DFT results

SevenNet-0 (machine-learned potential) run on zinc-blende gallium antimonide finished: formation energy from the elements = -0.14 eV/atom; vs lab value: formation enthalpy = -41.9 kJ/mol
HSE run on GeSi2(11-20) surface (space group P3m1, #156), hydrogen-terminated film, 7.8 Å thick finished: calculated energy band gap = 1.85 eV
GGA-PBEsol run on neighborite (sodium magnesium fluoride), neutral V_F (3-fold site), 40 atoms per supercell, pure elements as reference finished: formation energy E_f = 6.65 eV
r²SCAN run on In-Al compound In6Al (space group C2/m, #12) (remark: doubtful: it relaxed to a cell whose proportions differ from the given one's by over 8%) finished: mean atomic volume = 25.4 Å^3/atom
PBE+D3(BJ) run on tantalum tungsten molybdenum sulfide Ta2WMoS8 (space group Pmm2, #25), neutral Mo_Ta (site 1 of 2), 24 atoms per supercell, pure elements as reference finished: formation energy E_f = 0.41 eV
r²SCAN run on tin silicide SnSi5 (space group P3m1, #156) (remark: doubtful: the gap is so narrow that the bands may be inverted) finished: hole effective mass (harmonic mean over directions) = 0.195 m_0
r²SCAN run on Ti-W compound TiW (space group Cmmm, #65), (010)-oriented surface, 6.8-Å-thick slab finished: surface energy γ = 2.68 J/m^2
PW91 run on SrCaF4 (space group R-3m), (11-20) surface, 7.9 Å film finished: ionization energy = 6.72 eV
DFT-LDA run on SbFeSe3 (space group R3) finished: max. atomic spin moment m_s = 2.983 μB
GGA-PBEsol run on tetrataenite (NiFe), (101)-oriented surface, 12.1-Å-thick slab finished: density of states within about 0.2 eV of the Fermi energy = 0.811 states/eV per atom, spin polarization around the Fermi energy = -51.48 %, max. atomic spin moment m_s = 2.739 μB
MS2 run on indium(III) arsenide (InAs), (10-10)-cut slab, thickness ~8 Å, Sb replacing the outermost As atoms finished: calculated direct gap E_g,dir = 0.341 eV
WC run on indium bismuthide (InBi) (space group P4/nmm, #129), (100)-oriented surface, 9.8-Å-thick slab finished: E_vac − E_F = 4.05 eV
GGA-PBE run on ordered Ga0.8Al0.2P(100) surface (space group I-4m2, #119), 3.9-Å-thick slab finished: calculated energy band gap = 1.97 eV
r²SCAN run on Cd2SSe (space group P4/mmm) finished: mean atomic volume = 21.7 Å^3/atom
PBE+D3(BJ) run on MgZnSe2 (space group P3m1), (11-20) surface, 6.2 Å film finished: electron affinity χ = 3.54 eV
rev-vdW-DF2 run on tungsten molybdenum sulfide WMo2S6, neutral Mo_W in a sheet, supercell size: 36 atoms finished: electron affinity χ = 4.30 eV
r²SCAN run on ordered Sn0.1Ge0.7Si0.2 (space group Cm, #8) finished: density of states within about 0.4 eV of the Fermi energy = 0.039 states/eV per atom
SCAN run on indium gallium antimonide InGa2Sb3 (space group I-4m2, #119) finished: calculated energy band gap = 0.00 eV
r2SCAN+SOC run on VW2Si6 (space group C2/m), (010) surface, 4.5 Å film (remark: doubtful: it includes the strain energy of another functional's geometry) finished: surface energy γ = 2.26 J/m^2
r²SCAN run on barium strontium silicide Ba2SrSi6 (space group P-1, #2), Rb_Ba, 1-in-8 replacement finished: density of states within about 0.4 eV of the Fermi energy = 0.247 states/eV per atom
PBE+D3(BJ) run on ZrPtSe2Te2 (space group Pm, #6) finished: mean interlayer distance = 5.854 angstrom
GGA-PBE run on palladium nickel germanide PdNiGe2 (space group Pmn2_1, #31) finished: density of states within about 0.2 eV of the Fermi energy = 0.309 states/eV per atom
WC run on W-Mo compound W2Mo (space group I4/mmm, #139), (001)-oriented surface, 14.2-Å-thick slab finished: density of states within about 0.2 eV of the Fermi energy = 0.822 states/eV per atom
GGA-PBE run on BaCdSbF(100) surface (space group P4/nmm, #129), 4.6-Å-thick slab finished: surface energy γ = 0.43 J/m^2